Computed values

BaFeSeO6 (P312) / DFT (LDA) / highest spin moment of any atom 1.655 μB
C₁₀H₁₀FeN₄O₁₀ (P1̄), pressurized to 4.5 GPa / rVV10 / highest spin moment of any atom 3.490 μB
Hf₂TiRuO₈ (C2/m) / DFT (r2SCAN) / highest spin moment of any atom 1.541 μB
LiSc₂OsO₆ (P2₁/c) / hybrid DFT (HSE06) / highest spin moment of any atom 2.194 μB
Ca₃Fe₂PbO₉ (P3̄m1) / hybrid DFT (HSE06) / highest spin moment of any atom 3.250 μB
BaMoV₂O₈ (P3̄m1) / DFT (r2SCAN) / highest spin moment of any atom 1.387 μB
VCuTe₂ (P2₁/m), udud magnetic order / hybrid DFT (HSE06) / highest spin moment of any atom 1.964 μB
Co2SbO6 (P-31m) / hybrid DFT (HSE06) / highest spin moment of any atom 0.245 μB
Ba₃Mn₂O₃S₄ (P6₃) / HSEsol / highest spin moment of any atom 4.040 μB
Fe3N (P6322), spins up-down-up-down / PBEsol+SOC / highest spin moment of any atom 1.505 μB / maximum absolute local orbital moment 0.036 μB / relative energy ΔE (FM start = 0) 142.6 meV per Fe atom [experimental value: Fe3N (P6322): ordered moment = 2.2 μB (powder, for Fe, 4.2 K, time-of-flight neutron diffraction)]
KFeSe2 (C2/c) / DFT (LDA) / highest spin moment of any atom 2.751 μB [experimental value: ordered moment = 3 μB (for Fe, moment perpendicular to chain)]
Mg₂NiGaO₆ (R3) / optB86b-vdW / highest spin moment of any atom 0.227 μB